Computed values

| formula | symmetry | system | expt. | functional | cell volume per atom [Å3/atom] |
|---|---|---|---|---|---|
| stannite Ag2ZnGeSe4 | - | - | - | hybrid DFT (HSE06) | 25 |
| Ir1 Si1 Ta1 | #216 | uniaxial [111] strain of -4.5% | unstrained Ir1 Si1 Ta1 (Pnma): volume 14.64 Å³/atom (diffraction) | PET-MAD-S 1.6 (machine-learned potential) | 17 |
| As2 B4 In1 P3 | #44 | - | - | hybrid DFT (HSE06) | 15 |
| Bi2 Mg6 N1 | #225 | - | - | HSEsol+SOC | 20 |